Computed values

- NaSc2BiO6 in No. 146, at 8 GPa: vdW-DF2 volume per atom 12.8 A^3/atom
- HfNb4 in C2/m: optB86b-vdW volume per atom 18.6 A^3/atom
- Ga3Al2N4As in No. 160: SevenNet-l3i5 (machine-learned potential) (remark: doubtful: it relaxed to a cell whose proportions differ from the given one's by over 8%) volume per atom 12.8 A^3/atom
- HfPtSe2Te2 in Cm: vdW-DF2 volume per atom 30.0 A^3/atom
- ZnCd2Se3 in No. 156, uniaxial [0001] strain of -1%: PBEsol+U volume per atom 26.0 A^3/atom
- PdPtNi2 in No. 123: r²SCAN volume per atom 13.0 A^3/atom
- RbCdSbBr3Cl3 in No. 1: PET-OMat-S+D3(BJ) (machine-learned potential) (remark: doubtful: it relaxed to a cell whose proportions differ from the given one's by over 8%) volume per atom 33.3 A^3/atom
- WCu2Al in No. 99: MACE-MPA-0 (machine-learned potential) volume per atom 13.4 A^3/atom
- TaWGeSi3 in No. 99: r²SCAN volume per atom 14.3 A^3/atom
- HfNbMo2C4 in Pmm2: r²SCAN volume per atom 11.0 A^3/atom
- Zn6S2TeSe3 in No. 1: Stillinger-Weber (force field) volume per atom 22.8 A^3/atom
- In3SbTe2 (indium antimony telluride) in No. 139: r²SCAN volume per atom 29.4 A^3/atom
- NaHClBr in No. 8, -0.75% equibiaxial strain in (100): AM05 volume per atom 27.0 A^3/atom
- TaPtAl in No. 216, uniaxial [110] strain of -3.6%: EAM (force field) volume per atom 19.1 A^3/atom
- Co4Pt in No. 87: PET-OMat-S (machine-learned potential) volume per atom 11.9 A^3/atom
- CsKTl2O2 in No. 8: r²SCAN+D3(BJ) volume per atom 25.9 A^3/atom
- LiSrCuCl6 in P312: HSE06 volume per atom 24.3 A^3/atom
- IrCu2Ga in No. 123: r²SCAN volume per atom 12.8 A^3/atom
- In6NP4As in No. 146, -1% equibiaxial strain in (0001): r²SCAN+rVV10 volume per atom 23.5 A^3/atom
- PbO2 in I41/amd, +1.5% biaxial strain in the (100) plane: LDA volume per atom 15.4 A^3/atom; vs lab value: unstrained PbO2 (P42/mnm): volume = 13.88 Å³/atom (diffraction)
- Cs2K2ZnBi2 in No. 166: SevenNet-0 (machine-learned potential) volume per atom 53.3 A^3/atom
- AgAlSe2 (silver aluminum diselenide) in No. 115, -0.75% equibiaxial strain in (001): PET-OMAD-S (machine-learned potential) volume per atom 23.9 A^3/atom; vs lab value: unstrained AgAlSe2 (I-42d): volume = 23.83 Å³/atom (diffraction)
- Li2TlI3 in No. 115, at 3 GPa: PET-MAD-S 1.6 (machine-learned potential) volume per atom 30.1 A^3/atom
- PbSe in F-43m: GAM volume per atom 43.1 A^3/atom; vs lab value: PbSe (Fm-3m): volume = 28.67 Å³/atom (298 K, diffraction)